{"formula": "TiZr2O6", "sg": "Immm, orthorhombic", "case": "at 1.5 gigapascals", "xc": "MACE-MPA-0 (machine-learned potential)", "remark": "without LO-TO splitting", "top zone-centre optical mode [cm⁻¹]": 637}
{"formula": "MnFePtAl", "sg": "F-43m, cubic", "xc": "DFT (PBEsol)", "remark": "without LO-TO splitting", "top zone-centre optical mode [cm⁻¹]": 321}
{"formula": "ordered In0.6Al0.2Ga0.2N", "sg": "Cm, monoclinic", "xc": "MACE-MPA-0 (machine-learned potential)", "remark": "without LO-TO splitting", "top zone-centre optical mode [cm⁻¹]": 671}
{"formula": "beta-InSe", "xc": "r2SCAN+D4", "remark": "without LO-TO splitting", "top zone-centre optical mode [cm⁻¹]": 227, "experimental value": "highest zone-centre phonon = 227 cm⁻¹ (micro-Raman at room temperature)"}
{"formula": "α-quartz SiO2", "xc": "non-SCC DFTB (tight binding)", "remark": "without LO-TO splitting", "top zone-centre optical mode [cm⁻¹]": 1178, "experimental value": "highest zone-centre phonon = 1157 cm⁻¹ (1.5 K, infrared reflectivity fit)"}
{"formula": "rock-salt CsCl", "xc": "PET-OMat-S (machine-learned potential)", "remark": "without LO-TO splitting", "top zone-centre optical mode [cm⁻¹]": 87, "experimental value": "CsCl (Pm-3m): highest zone-centre phonon = 101 cm⁻¹ (film, far-infrared transmission)"}
{"formula": "W3Re", "sg": "Immm, orthorhombic", "xc": "DFT (PBEsol)", "remark": "without LO-TO splitting", "top zone-centre optical mode [cm⁻¹]": 216}
{"formula": "HgZn3Se4", "sg": "P3m1", "case": "on the lattice of HgZn3S4", "xc": "DFT (PBEsol)", "remark": "without LO-TO splitting", "top zone-centre optical mode [cm⁻¹]": 286}
{"formula": "ordered Hg0.5Zn0.5S", "sg": "P6_3mc, hexagonal", "case": "+0.8% uniaxial strain parallel to [11-20]", "xc": "DFT (r2SCAN)", "remark": "without LO-TO splitting", "top zone-centre optical mode [cm⁻¹]": 332}
{"formula": "NbTi", "sg": "Pm-3m", "xc": "DFT (PBEsol)", "remark": "without LO-TO splitting", "top zone-centre optical mode [cm⁻¹]": 219}
{"formula": "ordered Cd0.5Hg0.5S0.5Se0.5", "sg": "R3m, rhombohedral", "case": "-1.5% uniaxial strain parallel to [0001]", "xc": "Stillinger-Weber (force field)", "remark": "without LO-TO splitting", "top zone-centre optical mode [cm⁻¹]": 347}
{"formula": "beta-MoGe2", "sg": "I4/mmm", "case": "-0.5% biaxial strain in the (001) plane", "xc": "DFT (PBEsol)", "remark": "without LO-TO splitting", "top zone-centre optical mode [cm⁻¹]": 268}
{"formula": "Sc2AlN3", "sg": "Immm, orthorhombic", "xc": "DFT (PBEsol)", "remark": "without LO-TO splitting", "top zone-centre optical mode [cm⁻¹]": 624}
{"formula": "ordered In0.5Ga0.5P0.5As0.5", "sg": "P-4m2, tetragonal", "xc": "GFN1-xTB (tight binding)", "remark": "without LO-TO splitting", "top zone-centre optical mode [cm⁻¹]": 358}
{"formula": "ZnSiN2", "sg": "R-3m", "xc": "PBE+D3(BJ)", "remark": "without LO-TO splitting", "top zone-centre optical mode [cm⁻¹]": 735}
{"formula": "1T-TaSe2", "xc": "PBE+D3(BJ)", "remark": "without LO-TO splitting", "top zone-centre optical mode [cm⁻¹]": 269}
{"formula": "Hf2Nb2TiC5", "sg": "I4mm, tetragonal", "xc": "PET-OMat-S (machine-learned potential)", "remark": "without LO-TO splitting", "top zone-centre optical mode [cm⁻¹]": 676}
{"formula": "LaYAl2O6", "sg": "P4/mmm, tetragonal", "case": "uniaxial strain ∥ [001]: +1.6%, transverse dimensions constant", "xc": "SevenNet-l3i5 (machine-learned potential)", "remark": "without LO-TO splitting", "top zone-centre optical mode [cm⁻¹]": 744}
{"formula": "GaSb", "case": "biaxially strained by +1% in the (001) plane", "xc": "SevenNet-l3i5 (machine-learned potential)", "remark": "without LO-TO splitting", "top zone-centre optical mode [cm⁻¹]": 173, "experimental value": "GaSb (F-43m): highest zone-centre phonon = 226 cm⁻¹ (by Raman scattering, on a bulk sample)"}
{"formula": "Ni2InSb", "sg": "Immm, orthorhombic", "xc": "PET-OMat-S (machine-learned potential)", "remark": "without LO-TO splitting", "top zone-centre optical mode [cm⁻¹]": 144}
{"formula": "ordered BaZr0.5Ti0.5O3", "sg": "Fm-3m, cubic", "xc": "DFT (PBEsol)", "remark": "without LO-TO splitting", "top zone-centre optical mode [cm⁻¹]": 778}
{"formula": "Zn2HfSnO6", "sg": "R3, rhombohedral", "xc": "SevenNet-l3i5 (machine-learned potential)", "remark": "without LO-TO splitting", "top zone-centre optical mode [cm⁻¹]": 698}
{"formula": "B8 MgTe", "case": "biaxially strained by -2% in the (10-10) plane", "xc": "DFT (PBEsol)", "remark": "without LO-TO splitting", "top zone-centre optical mode [cm⁻¹]": 318}
{"formula": "Pb3SeTe2", "sg": "P-3m1, trigonal", "xc": "optB88-vdW", "remark": "without LO-TO splitting", "top zone-centre optical mode [cm⁻¹]": 124}